Calculated properties

We ran SevenNet-l3i5 (machine-learned potential) on SbGa2Al2N5 [R3m, rhombohedral] (remark: without LO-TO splitting) and found that its highest Γ-point phonon frequency is 740 cm^-1.
When Ga3InN3As [P3m1, trigonal] (keeping the InAl3N3As lattice) is calculated with PBEsol (remark: without LO-TO splitting), the highest Γ-point phonon frequency is 649 cm^-1.
We ran PET-OMat-S (machine-learned potential) on Pb2La4Ca2ON [I4/mmm, tetragonal] (keeping the Ca2La4Sn2ON lattice) (remark: without LO-TO splitting) and found that its highest Γ-point phonon frequency is 334 cm^-1.
We ran PBEsol on ordered Hg0.4Zn0.6S [R3m, rhombohedral] (remark: without LO-TO splitting) and found that its highest Γ-point phonon frequency is 334 cm^-1.
When Al2Ga5SbAs6 [R3m, rhombohedral] (+1% [11-20] uniaxial strain) is calculated with MACE-MPA-0 (machine-learned potential) (remark: without LO-TO splitting), the highest Γ-point phonon frequency is 331 cm^-1.
We ran r²SCAN on AlGaInAs3 [Cm, monoclinic] (remark: without LO-TO splitting) and found that its highest Γ-point phonon frequency is 352 cm^-1.
When OI2 [I41/amd, tetragonal] is calculated with rVV10 (remark: without LO-TO splitting), the highest Γ-point phonon frequency is 315 cm^-1.
We ran PBEsol on In2Ge2S7 [Fd-3m] (remark: without LO-TO splitting) and found that its highest Γ-point phonon frequency is 373 cm^-1.
When CuFr5O2Te [P4/mmm, tetragonal] (biaxial ε_∥ = -2%, (110) plane) is calculated with r²SCAN (remark: without LO-TO splitting), the highest Γ-point phonon frequency is 619 cm^-1.
When HgSn3Pb2S6 [Cm, monoclinic] is calculated with SevenNet-l3i5 (machine-learned potential) (remark: without LO-TO splitting), the highest Γ-point phonon frequency is 251 cm^-1.
When In2Ga2P3As [R3m] is calculated with PBEsol (remark: without LO-TO splitting), the highest Γ-point phonon frequency is 360 cm^-1.
We ran LDA on MnSi4 [Im-3m, cubic] (remark: without LO-TO splitting) and found that its highest Γ-point phonon frequency is 531 cm^-1.
When YAsTe [P4/nmm, tetragonal] (at 1.5 gigapascals) is calculated with PET-OMat-S (machine-learned potential) (remark: without LO-TO splitting), the highest Γ-point phonon frequency is 185 cm^-1.
We ran SevenNet-l3i5 (machine-learned potential) on TaNi [P4/nmm, tetragonal] (remark: without LO-TO splitting) and found that its highest Γ-point phonon frequency is 230 cm^-1.
When LaCaS2F [P4/nmm, tetragonal] is calculated with r²SCAN (remark: without LO-TO splitting), the highest Γ-point phonon frequency is 394 cm^-1.
When Pt8Co [I4/mmm, tetragonal] is calculated with PBEsol (remark: without LO-TO splitting), the highest Γ-point phonon frequency is 186 cm^-1.
When CaCdOS [P63mc] (on the lattice of CaCdOSe) is calculated with HSE06 (remark: without LO-TO splitting), the highest Γ-point phonon frequency is 522 cm^-1.
We ran r²SCAN on Fe2Pb2OS2F2 [I4/mmm, tetragonal] (biaxial ε_∥ = -3%, (001) plane) (remark: doubtful: the run may have ended in a false, metastable or unconverged electronic or spin state; without LO-TO splitting) and found that its highest Γ-point phonon frequency is 632 cm^-1.
We ran PBEsol on ordered Sc0.4In0.4Al0.2N [R3m, rhombohedral] (remark: without LO-TO splitting) and found that its highest Γ-point phonon frequency is 656 cm^-1.
We ran PET-MAD-S 1.6 (machine-learned potential) on SrHgIn2Ge [I4mm] (-2.4% biaxial strain in the (110) plane, other dimensions held) (remark: without LO-TO splitting) and found that its highest Γ-point phonon frequency is 201 cm^-1.
When ordered AlP0.5As0.5 [P3m1, trigonal] (at 2 gigapascals) is calculated with r²SCAN (remark: without LO-TO splitting), the highest Γ-point phonon frequency is 431 cm^-1.
We ran PET-OMAD-S (machine-learned potential) on ordered Mg0.4Hg0.2Zn0.4Te [R3m, rhombohedral] (at 2 gigapascals) (remark: without LO-TO splitting) and found that its highest Γ-point phonon frequency is 295 cm^-1.
When GaTaF6 [Fm-3m, cubic] is calculated with SevenNet-l3i5 (machine-learned potential) (remark: without LO-TO splitting), the highest Γ-point phonon frequency is 667 cm^-1.
We ran r²SCAN on Sn2GaAg [P4/mmm, tetragonal] (remark: without LO-TO splitting) and found that its highest Γ-point phonon frequency is 112 cm^-1.
We ran PBEsol on Ba2MnTeO6 [Fm-3m] (remark: not the ground state; doubtful: the k-mesh, or the interpolation on it, may be too coarse; without LO-TO splitting) and found that its highest Γ-point phonon frequency is 565 cm^-1.
When ZnMg5O6 [P-6m2, hexagonal] (at 4 gigapascals) is calculated with PBEsol (remark: without LO-TO splitting), the highest Γ-point phonon frequency is 635 cm^-1.
When KNaZn3O4 [Cm] is calculated with PBEsol (remark: without LO-TO splitting), the highest Γ-point phonon frequency is 630 cm^-1.
When GaRuMg [Pmmm, orthorhombic] (+2.4% (100) biaxial strain, out-of-plane dimension fixed) is calculated with vdW-DF-C09 (remark: without LO-TO splitting), the highest Γ-point phonon frequency is 299 cm^-1.
When NaBa2O6I [Fm-3m] is calculated with r²SCAN (remark: without LO-TO splitting), the highest Γ-point phonon frequency is 721 cm^-1. Experimentally, it has a highest zone-centre phonon of 713 cm⁻¹ (powder, Raman).
We ran PBEsol on Co4IrNb [F-43m, cubic] (remark: without LO-TO splitting) and found that its highest Γ-point phonon frequency is 391 cm^-1.
We ran revPBE0 on LaBaS2F [P4/nmm, tetragonal] (remark: without LO-TO splitting) and found that its highest Γ-point phonon frequency is 374 cm^-1.
When Au2Ni3Y [P6/mmm, hexagonal] (keeping the YNi3Cu2 lattice) is calculated with MACE-MPA-0 (machine-learned potential) (remark: without LO-TO splitting), the highest Γ-point phonon frequency is 358 cm^-1.